According to r2SCAN meta-GGA, MoNb₂TiN₄ (space group P3m1, trigonal) has a lattice parameter a of 2.907 Å and a length of lattice vector c of 11.33 Å.

At the DFT (PBEsol) level, Al₄In₈P₁₀SbAs (space group Cm, monoclinic) shows a hole conductivity effective mass (directional harmonic mean) of 0.189 m_e and a mixing energy relative to In₄Al₂P₅As and In₄Al₂P₅Sb in the Pm structure of 1.058 meV/atom.

According to DFT (PBE), the (110) surface of Pb6S5Se (space group P2/m) (7.4 Å film) has a surface energy of 0.32 J/m².

At the DFT (PBE) level, NbWSi4 (space group Cmmm) (remark: doubtful: it includes the strain energy of another functional's geometry) shows an enthalpy of formation of -0.40 eV atom⁻¹.

According to PET-MAD-S 1.6 (machine-learned potential), the (112̄0) Zn₂SSe surface (space group R3m, rhombohedral) (7.8 Å thick film) has a surface energy of 0.46 J/m².

At the r2SCAN meta-GGA level, a Sc-on-Zr substitution (Sc_{Zr}) in tetragonal zirconium oxysulfide (substitution level 1/8) shows a computed widest gap in the density of states around EF of 1.377 eV and a computed energy gap between occupied and unoccupied states of 0.000 eV.

At the DFT (PBEsol) level, Al₅GaAs₆ (space group P3m1, trigonal) shows a lattice parameter a of 4.012 Å and a length of lattice vector c of 19.78 Å.

At the DFT-LDA level, NbW2C2N (space group P3m1) shows a lattice parameter a of 2.902 Å and a length of lattice vector c of 8.502 Å.

According to SevenNet-l3i5+D3(BJ) (machine-learned potential), Ga₂AlInAs₃Sb (space group Cm, monoclinic) has a VRH shear modulus G of 23.91 GPa, an E_VRH of 63.05 GPa, a highest Gamma-point phonon wavenumber of the calculated cell of 348.2 1/cm, a mixing energy relative to InGa₃As₃Sb and InAl₃As₃Sb in the Cm structure of 11.65 meV/atom, a Voigt-Reuss-Hill Poisson ratio ν_VRH of 0.318 and a Vickers hardness HV from an empirical formula of 3.611 GPa.

At the PET-OMat-S (machine-learned potential) level, a neutral Li monovacancy (V_{Li}) in Ag₃Li (space group P6₃/mmc, hexagonal) (in-plane strain: +3% biaxial, plane: (0001), cell size: 24 atoms, μ_Ag at the Ag-rich limit) shows a defect formation energy of 0.78 eV.

At the PET-MAD-S 1.6 (machine-learned potential) level, CuPt-type GaInP₂ shows a mean atomic volume of 23.0 Å3/atom.

At the r2SCAN+D3(BJ)-ATM level, the (001) surface of stishovite (SiO2) (space group P42/mnm) (5.4 Å film) shows an electron affinity of 3.07 eV. Experiment gives SiO2 (amorphous) an electron affinity of 0.9 eV (300 K, approximate).

At the PBE+D3(BJ) level, a Cu-on-K substitution (Cu_{K}) in KRbCl₂ (space group P4/mmm, tetragonal) (substitution level 1/8) shows a computed widest gap in the density of states around EF of 2.919 eV and a computed energy gap between occupied and unoccupied states of 2.919 eV.

According to DFT (PBE), a (100) slab of ZnO (zinc oxide) (space group P4₂/mnm, tetragonal) (8.3 Å thick film) has a computed band gap Eg of 1.15 eV. Experiment gives bulk ZnO (P63mc) a band gap of 3.34 eV.

According to DFT (PBEsol), GeSiO₄ (space group P2₁, monoclinic) has a minimum distance between any two atoms of 1.609 Å.

According to PBE+D3(BJ), MoWTe₄ (space group P6̄m2, hexagonal) has a computed widest gap in the density of states around EF of 0.624 eV and a computed energy gap between occupied and unoccupied states of 0.624 eV.

At the optB88-vdW level, an As-on-Se substitution (As_{Se}) (site 3 of 4) in SnTiSe₄ (space group P3m1, trigonal) (substitution level 1/16) (remark: doubtful) shows a substitution energy E_sub of 1.52 eV.

At the DFT (PBEsol) level, an O-on-N substitution (O_{N}) in Cu₃NF₃ (space group Pm3̄m, cubic) (substitution level 1/4) shows a lattice parameter a of 4.160 Å, an average distance from the impurity site to the 6 nearest atoms of 2.164 Å and a volumetric strain based on volume per atom of 0.927 %.

At the r2SCAN meta-GGA level, a neutral Al monovacancy (V_{Al}) (next to 4 As) in Al₄PAs₃ (space group Amm2, orthorhombic) (calculated in a cell of 64 atoms) (remark: doubtful) shows a cell spin magnetic moment of 3 μ_B.

According to DFT (PBEsol), the (112̄0) MoHfN₂ surface (space group P6̄m2, hexagonal) (5.4 Å thick film) has an electronic DOS in a window of about ±0.2 eV centered on the Fermi energy of 0.237 states/eV per atom.

According to DFT (PBEsol), a Fe-on-Co substitution (Fe_{Co}) in half-Heusler BiCoHf (space group F4̄3m, cubic) (substitution level 1/8) (remark: doubtful: the moment doesn't fit the electron count, so bands are partly filled on this k-mesh) has a computed widest gap in the density of states around EF of 0.768 eV and a computed energy gap between occupied and unoccupied states of 0.000 eV.

According to DFT (PBEsol), the (110) Sc₄YN₅ surface (space group I4/m, tetragonal) (15.3 Å thick film) has a valence band maximum below the vacuum level of 3.90 eV.

According to DFT (PBE), AlGa₄As₅ (space group I4̄, tetragonal) has a lattice parameter a of 9.110 Å and a length of lattice vector c of 5.761 Å.

According to DFT (PBEsol), the (001) surface of rutile TiO2 (space group P42/mnm) (8.8 Å film) has a computed band gap Eg of 2.51 eV. In the lab, bulk TiO2 (rutile, P42/mnm) shows a band gap of 3.1 eV.

At the PBE+U level, a Sn-on-Bi substitution (Sn_{Bi}) in BiNbLi₂O₆ (space group R3, rhombohedral) (substitution level 1/4) (remark: doubtful) shows a cell spin magnetic moment of 0.972 μ_B.

According to DFT-LDA, a neutral Nb vacancy in HfNbN2 (space group P3m1) (36-atom cell, from the pure elements) (remark: doubtful: it includes the strain energy of another functional's geometry) has a defect formation energy of 3.75 eV.

According to PET-MAD-S 1.6+D3(BJ) (machine-learned potential), the (112̄0) Al₃Ga₂As₅ surface (space group R3m, rhombohedral) (8.1 Å thick film) has a surface energy of 0.93 J/m².

At the r2SCAN meta-GGA level, ReW₃ (space group Immm, orthorhombic) shows an enthalpy of formation of 0.03 eV atom⁻¹.

According to r2SCAN meta-GGA, Al₇Cu (space group C2/m, monoclinic) has a lattice parameter a of 12.04 Å, a lattice constant b of 2.797 Å and a length of lattice vector c of 9.240 Å.

At the DFT (PBE) level, a Ti-on-Al substitution (Ti_{Al}) in rhombohedral AlBiO₃ (space group R3c, rhombohedral) (substitution level 1/8) (remark: doubtful: it includes the strain energy of another functional's geometry) shows a substitution energy E_sub of 0.39 eV.

At the HSE06@PBE level, the (112̄0) ZnMgO₂ surface (space group P3m1, trigonal) (9.9 Å thick film) shows a computed band gap Eg of 3.76 eV. As measured, ZnMgO2 (alloy, P63mc) has a band gap of 4.5 eV (film).

According to AM05, a neutral N monovacancy (V_{N}) (next to 3 Al and 3 Y) in AlInYN₃ (space group P3m1, trigonal) (24-atom host supercell, chemical potentials taken from the elemental phases) (remark: doubtful: it includes the strain energy of another functional's geometry) has a defect formation energy of 4.08 eV.